Computed values

InP (indium(III) phosphide) by PBE -> computed band gap 0.47 eV [experiment: band gap 1.34 eV (zinc blende, 300 K)]
Pb2SSe, sheet by HSE06@PBE -> computed band gap 1.76 eV
Ge5C7 (P3m1), -3% biaxial strain in (0001), no Poisson relaxation by GFN1-xTB (tight binding) -> computed band gap 0.00 eV
Ti2W3 (Fmmm), under biaxial strain of -0.75% in the (010) plane by r2SCAN -> computed band gap 0.00 eV
GeSiN2O (P21), under biaxial strain of -1.5% in the (010) plane by HSE06@PBE -> computed band gap 5.49 eV
ZnSe (zinc(II) selenide) by PBE -> computed band gap 1.14 eV [experiment: band gap 2.8 eV (bulk)]
SnSb (tin antimonide) (P6/mmm), pressure: 6 GPa by LDA -> computed band gap 0.00 eV [experiment: SnSb (alloy, R-3m) at ambient pressure: band gap 0 eV (metallic, no gap)]
zinc-blende CuCl (F-43m) by GW (G0W0 from PBE) -> computed band gap 1.33 eV [experiment: band gap 3.4 eV (zincblende)]